{"formula": "Mg3BeTe4", "sg": "I-42m", "xc": "DFT-LDA", "calculated band gap [eV]": 2.3}
{"formula": "ZrSc4Mg", "sg": "P4/mmm", "xc": "optB88-vdW", "energy of formation [eV per atom]": 0.0}
{"formula": "Hf3SSe2Te3", "sg": "P3m1", "case": "(0001) plane strained biaxially by -4.5%, remaining dimensions unchanged", "xc": "rVV10", "density of states within about 0.2 eV of the Fermi level [states/eV per atom]": 0.288, "energy relative to the unstrained cell [meV/atom]": 44.66, "mean in-plane stress, positive in tension [GPa]": -6.112}
{"formula": "BiAgSrBa", "sg": "F-43m", "case": "(111) plane strained biaxially by +4.5%, remaining dimensions unchanged", "xc": "AM05", "remark": "doubtful: the gap is so narrow that the bands may be crossed or inverted", "calculated smallest direct gap [eV]": 0.338}
{"formula": "Ga2ZnPtBa", "sg": "I-4m2", "xc": "PET-MAD-S 1.6 (machine-learned potential)", "shear modulus (Hill average) [GPa]": 19.06, "Young's modulus (Hill average) [GPa]": 50.41, "elastic constant C11 [GPa]": 109.3, "elastic constant C12 [GPa]": 21.67, "elastic constant C13 [GPa]": 38.27, "elastic constant C33 [GPa]": 44.77}
{"formula": "Y3RhZn2", "sg": "P4/mmm", "xc": "PET-OMat-S (machine-learned potential)", "lowest optical phonon at the zone centre (negative if imaginary) [cm⁻¹]": 62.38}
{"formula": "Cs2NaTaTe4", "sg": "I-42m", "xc": "TM", "energy of formation [eV per atom]": -0.8}
{"formula": "Cd7S2Se2Te3", "sg": "R3m", "xc": "HISS+SOC", "calculated band gap [eV]": 0.8}
{"formula": "Ca2HgZnSe4", "sg": "R3m", "xc": "DFT (PBEsol)", "hole mass (harmonic mean over directions) [m_e]": 0.230}
{"formula": "Ag4SrBa3S6", "sg": "Cm", "xc": "OFR2", "energy of formation [eV per atom]": -1.4}
{"formula": "Au4Pt", "sg": "I4/m", "case": "under biaxial strain of -0.75% in the (100) plane", "xc": "PET-OMAD-S (machine-learned potential)", "volume [Å³ per atom]": 16}
{"formula": "GaInAg2S4", "sg": "I-42m", "xc": "DFT (PBEsol)", "volume [Å³ per atom]": 22}
{"formula": "PdBaO3", "sg": "R-3", "xc": "DFT (PBEsol)", "lowest optical phonon at the zone centre (negative if imaginary) [cm⁻¹]": 70.57}
{"formula": "SnO2", "sg": "Pnma", "expt.": "SnO2 (P42/mnm): volume 11.92 Å³/atom (diffraction)", "xc": "SevenNet-0 (machine-learned potential)", "volume [Å³ per atom]": 12}
{"formula": "Ge2Sn4Se5Te", "sg": "P3m1", "case": "under biaxial strain of -1.5% in the (11-20) plane", "xc": "WC", "calculated band gap [eV]": 0.2}
{"formula": "BiSeI", "sg": "P63mc", "xc": "HSE06+D3", "lowest optical phonon at the zone centre (negative if imaginary) [cm⁻¹]": 15.96}
{"formula": "RhCoAs2", "sg": "Pmn21", "xc": "HISS+SOC", "calculated band gap [eV]": 0.0}
{"formula": "MnGa", "sg": "Cmcm", "case": "+1.2% shear strain between [100] and [010]", "xc": "r2SCAN meta-GGA", "remark": "without LO-TO splitting", "top optical phonon [cm⁻¹]": 258}
{"formula": "ZnHgMgSe3", "sg": "Pmm2", "xc": "M06-SX", "calculated smallest direct gap [eV]": 1.638}
{"formula": "CaBa2Cl6", "sg": "P-62m", "xc": "HSE06 hybrid DFT", "lowest optical phonon at the zone centre (negative if imaginary) [cm⁻¹]": 59.44}
{"formula": "CuNi2FeN", "sg": "P4/mmm", "xc": "r2SCAN+rVV10", "volume [Å³ per atom]": 10}
{"formula": "VMoN2", "sg": "P-6", "xc": "PET-MAD-S 1.6 (machine-learned potential)", "elastic constant C44 [GPa]": 181.1, "Poisson's ratio (Hill average)": 0.229, "longitudinal speed of sound in a polycrystal [km/s]": 8.328, "transverse speed of sound in a polycrystal [km/s]": 4.935, "elastic Debye temperature [K]": 773.3}
{"formula": "AuTiZr2", "sg": "P4/mmm", "case": "under biaxial strain of -1.6% in the (100) plane", "xc": "DFT (PBEsol)", "remark": "without LO-TO splitting", "top optical phonon [cm⁻¹]": 254}
{"formula": "BaZnOS", "sg": "Cmcm", "expt.": "volume 19.47 Å³/atom (240 K, diffraction)", "xc": "PET-MAD-S 1.6+D3(BJ) (machine-learned potential)", "volume [Å³ per atom]": 19}
{"formula": "CuTa", "sg": "P-6m2", "case": "constrained to the TaAl lattice", "xc": "DFT-LDA", "resistivity times mean free path, ρλ (in the basal plane) [10⁻¹⁶ Ω m²]": 11.14, "resistivity times mean free path, ρλ (along c) [10⁻¹⁶ Ω m²]": 10.62}
{"formula": "Pt2CuAs", "sg": "Fm-3m", "xc": "HSE06 hybrid DFT", "density of states within about 0.2 eV of the Fermi level [states/eV per atom]": 0.491, "mean Fermi velocity [10⁵ m/s]": 6.379}
{"formula": "Al4CdP4Te", "sg": "R3m", "case": "+2% [11-20] uniaxial strain", "xc": "SevenNet-0 (machine-learned potential)", "energy relative to the unstrained cell [meV/atom]": 2.167, "uniaxial stress, positive in tension [GPa]": 1.528}
{"formula": "vacancy-ordered double perovskite Cs2GeCl6", "sg": "Fm-3m", "xc": "DFT (PBEsol)", "remark": "without LO-TO splitting", "top optical phonon [cm⁻¹]": 295}
{"formula": "IrCu3", "sg": "P63/mmc", "xc": "DFT (PBEsol)", "bulk modulus [GPa]": 212}
{"formula": "Sr4GeS5", "sg": "I4", "case": "at 2 GPa", "xc": "DFT (PBEsol)", "lowest optical phonon at the zone centre (negative if imaginary) [cm⁻¹]": 58.80, "mean electronic relative permittivity": 6.032, "long-wavelength refractive index (mean over directions)": 2.456, "birefringence (extraordinary less ordinary index)": -0.030}
{"formula": "Ag4K3RbSe4", "sg": "I4mm", "xc": "DFT (PBEsol)", "mean electron mass [electron masses]": 0.11}
{"formula": "AlSc3N4", "sg": "Pm-3m", "case": "at 10 gigapascals", "xc": "QSGW", "calculated smallest direct gap [eV]": 1.423}